{"compound": "rhombohedral AgCu3Al4O8", "space_group": "No. 166", "method": "DD-r2SCANH with spin-orbit coupling", "calculated bandgap [eV]": 3.72}
{"compound": "V2O5", "space_group": "P4/n", "experimental value": "V2O5 (Pmmn): band gap = 2.3 eV", "method": "DD-RSH-CAM", "calculated bandgap [eV]": 3.72}
{"compound": "scheelite-type zirconium(IV) silicate", "experimental value": "ZrSiO4 (body-centred tetragonal, I41/amd): band gap = 6.5 eV (approximate experimental value)", "method": "DD-RSH-CAM with spin-orbit coupling", "calculated bandgap [eV]": 7.30}
{"compound": "trigonal CeSc2In9(BO3)12", "space_group": "No. 147", "method": "HSE06", "calculated bandgap [eV]": 2.81}
{"compound": "orthorhombic sodium magnesium orthophosphate (NaMgPO4)", "space_group": "No. 62", "method": "HSE06", "calculated bandgap [eV]": 7.11}
{"compound": "monoclinic Si41C39", "space_group": "No. 8", "method": "DD-r2SCANH", "calculated bandgap [eV]": 3.15}
{"compound": "tetragonal Cu15In8GaAl8S32", "space_group": "No. 81", "method": "r2SCANh", "calculated bandgap [eV]": 1.30}
{"compound": "trigonal NaAcMg4Zn12N12", "space_group": "No. 149", "method": "r2SCANh", "calculated bandgap [eV]": 1.36}
{"compound": "monoclinic Ba2CaSnTe4", "space_group": "No. 10", "method": "HSE06", "calculated bandgap [eV]": 2.10}
{"compound": "rhombohedral Li3ThSnAs3", "space_group": "No. 166", "method": "HSE06", "calculated bandgap [eV]": 0.18}
{"compound": "HgHfO3", "space_group": "P-1", "method": "HSE06", "calculated bandgap [eV]": 3.99}
{"compound": "LiSr3AlSb2Se2", "space_group": "P21/c", "method": "r²SCAN", "calculated bandgap [eV]": 1.27}
{"compound": "monoclinic yttrium cyanamide (Y2(CN2)3)", "space_group": "No. 12", "method": "HSE06", "calculated bandgap [eV]": 3.56}
{"compound": "Cs12Zn5GeSe12", "space_group": "P1", "method": "r2SCAN+rVV10", "calculated bandgap [eV]": 2.42}
{"compound": "NH4Cd2ClF4", "space_group": "Pnma", "method": "r2SCAN+rVV10", "calculated bandgap [eV]": 3.54}
{"compound": "cubic Bi3Ga5O12", "space_group": "No. 230", "method": "HSE06", "calculated bandgap [eV]": 4.41}
{"compound": "orthorhombic GdSn22TaO48", "space_group": "No. 35", "method": "HSE06", "calculated bandgap [eV]": 3.03}
{"compound": "monoclinic ZrIr2Zn", "space_group": "No. 12", "method": "r²SCAN", "calculated bandgap [eV]": 0.00}
{"compound": "orthorhombic Mg4Ag11Be", "space_group": "No. 63", "method": "r²SCAN", "calculated bandgap [eV]": 0.00}
{"compound": "rhombohedral Sb2F3", "space_group": "No. 146", "method": "r2SCAN+rVV10", "calculated bandgap [eV]": 2.50}
{"compound": "triclinic Cs2WO(O2)F4", "space_group": "No. 2", "method": "HSE06", "calculated bandgap [eV]": 5.01}
{"compound": "RbAgIn2O4", "space_group": "P-3m1", "method": "HSE06", "calculated bandgap [eV]": 2.18}
{"compound": "orthorhombic ZrTi3O8", "space_group": "No. 29", "method": "HSE06", "calculated bandgap [eV]": 4.31}
{"compound": "Ba2Ca3Si2N6", "space_group": "C2/c", "method": "r²SCAN", "calculated bandgap [eV]": 2.15}
{"compound": "monoclinic BaNd2Ir2H12Te", "space_group": "No. 12", "method": "r²SCAN", "remark": "4f levels left out", "calculated bandgap [eV]": 1.74}
{"compound": "Ba8O(O2)7", "space_group": "I4mm", "method": "HSEsol", "calculated bandgap [eV]": 3.61}
{"compound": "Al2W3O12", "space_group": "Pbcn", "method": "r²SCAN", "calculated bandgap [eV]": 5.02}
{"compound": "LiBa24Sb6I29", "space_group": "Cm", "method": "HSEsol", "calculated bandgap [eV]": 0.44}
{"compound": "cubic Sr3PI3", "space_group": "No. 214", "method": "HSE06", "calculated bandgap [eV]": 2.79}
{"compound": "Sr2Ca3PbS6", "space_group": "C2/m", "method": "HSE06", "calculated bandgap [eV]": 3.33}
{"compound": "trirutile magnesium ditantalate", "experimental value": "optical gap = 4.28 eV (at an unstated temperature, from the absorption edge in transmission, on a single crystal)", "method": "HSE06", "calculated bandgap [eV]": 4.46}
{"compound": "rhombohedral dinickel trioxide (Ni2O3)", "space_group": "No. 167", "method": "HSE06", "calculated bandgap [eV]": 0.00}